{"formula": "ThPt2Si2", "sg": "P4/nmm", "case": "(100) surface, 6.4 Å film", "xc": "PBEsol", "remark": "doubtful", "density of states within about 0.2 eV of the Fermi energy [states/eV per atom]": 0.602}
{"formula": "CaBe2Ge2", "sg": "No. 129", "case": "neutral V_Ge (5-fold site), 30-atom supercell", "xc": "PBEsol", "mean radial displacement of the defect's first coordination shell (positive outward) [Å]": 0.088, "maximum change in position of a host atom [Å]": 0.091}
{"formula": "MoWIr2O8", "sg": "P-1", "xc": "LDA", "net spin moment [Bohr magnetons per atom]": 0.09}
{"formula": "ferrotapiolite (FeTa2O6)", "case": "(100) surface plane, film thickness 7.2 Å", "xc": "AM05", "calculated E_gap [eV]": 0.00}
{"formula": "YCo4B", "sg": "No. 191", "xc": "PBEsol", "V/N [Å^3/atom]": 11.8, "experiment": "volume 12.54 Å³/atom (diffraction)"}
{"formula": "löllingite (FeAs2)", "case": "Rh_Fe, substitution level 1/8", "xc": "MACE-MPA-0 (machine-learned potential)", "substitution energy [eV]": -0.51}
{"formula": "InAlO3", "sg": "R3c", "xc": "LDA", "ΔHf [eV/atom]": -2.56}
{"formula": "NaNO2", "sg": "Imm2", "case": "(110) surface, 6.1 Å film", "xc": "HSE06@PBE", "E_vac − E_VBM [eV]": 7.06}
{"formula": "geikielite (MgTiO3)", "case": "(11-20) surface plane, film thickness 7.6 Å", "xc": "PBEsol", "CBM depth below vacuum [eV]": 3.92}
{"formula": "NbMoN2(11-20) surface", "sg": "No. 194", "case": "film thickness 7.2 Å", "xc": "PBE", "mean nearest-neighbour (NN) spacing [Å]": 2.112, "film thickness measured between the outermost atomic centers [Å]": 5.588, "shortest nearest-neighbor distance [Å]": 2.027}
{"formula": "alpha-cristobalite SiO2(001) surface", "case": "film thickness 8.8 Å", "xc": "PBEsol", "E_vac − E_VBM [eV]": 8.07, "experiment": "SiO2 (amorphous): ionisation energy 9.4 eV"}
{"formula": "Sr2NCl", "sg": "No. 166", "case": "S_N, substitution level 1/7", "xc": "MACE-MPA-0 (machine-learned potential)", "substitution energy [eV]": -1.62}
{"formula": "Ga2S3(100) surface", "sg": "No. 44", "case": "film thickness 5.4 Å", "xc": "LDA", "mean nearest-neighbour (NN) spacing [Å]": 2.200, "film thickness measured between the outermost atomic centers [Å]": 5.820, "shortest nearest-neighbor distance [Å]": 2.173}
{"formula": "HAlO2", "sg": "No. 36", "case": "nanosheet, layer count 3", "xc": "HSE06@PBE", "E_vac − E_VBM [eV]": 7.05}
{"formula": "SrRu2As2", "sg": "No. 139", "xc": "LDA", "remark": "doubtful: it includes the strain energy of another functional's geometry", "ΔHf [eV/atom]": -0.68}
{"formula": "CdHgZnTe3", "sg": "No. 156", "case": "neutral V_Zn, -2.4% biaxial strain in the (0001) plane of the ordered structure, 24-atom supercell", "xc": "PBE", "calculated width of the largest electronic gap close to EF [eV]": 0.435, "calculated energy separation between the highest filled and lowest empty states [eV]": 0.000}
{"formula": "CuNbO3", "sg": "R-3c", "xc": "PW91", "remark": "doubtful: it includes the strain energy of another functional's geometry", "ΔHf [eV/atom]": -1.95}
{"formula": "monoclinic ZrO2", "xc": "HSE06@PBE", "calculated smallest valence-to-conduction band gap at the same k-point [eV]": 5.661, "experiment": "smallest direct gap 5.3 eV (monoclinic, electron energy loss spectroscopy)"}
{"formula": "NbWS4", "sg": "P-6m2", "case": "neutral Nb vacancy, 24-atom cell", "xc": "PBE+D3(BJ)", "density of states within about 0.4 eV of the Fermi energy [states/eV per atom]": 0.279}
{"formula": "TiSi(010) surface", "sg": "No. 65", "case": "film thickness 8.3 Å", "xc": "PBEsol", "E_surf [J/m²]": 1.39}
{"formula": "SnGe3", "sg": "P-4m2", "case": "neutral Ge-on-Sn antisite, 32-atom cell", "xc": "PBEsol", "density of states within about 0.4 eV of the Fermi energy [states/eV per atom]": 0.070}
{"formula": "Fe5Co2Pt2Ni", "sg": "No. 10", "xc": "PBE", "density of states within about 0.4 eV of the Fermi energy [states/eV per atom]": 0.845, "spin polarisation in the vicinity of the Fermi level [%]": -41.95, "maximum spin magnetic moment on a single atom [μ_B]": 2.706}
{"formula": "rutile-type IrO2", "case": "N_O, substitution level 1/16", "xc": "rev-vdW-DF2", "remark": "doubtful: it includes the strain energy of another functional's geometry", "substitution energy [eV]": 1.86}
{"formula": "ordered Si0.5Ge0.5", "sg": "No. 6", "xc": "HSE06", "calculated E_gap [eV]": 1.06, "experiment": "Si0.5Ge0.5 (alloy, amorphous): optical gap 1.43 eV (film, hydrogenated a-Si,Ge:H, about 50 at.% Ge, magnetron sputtered, Tauc plot)"}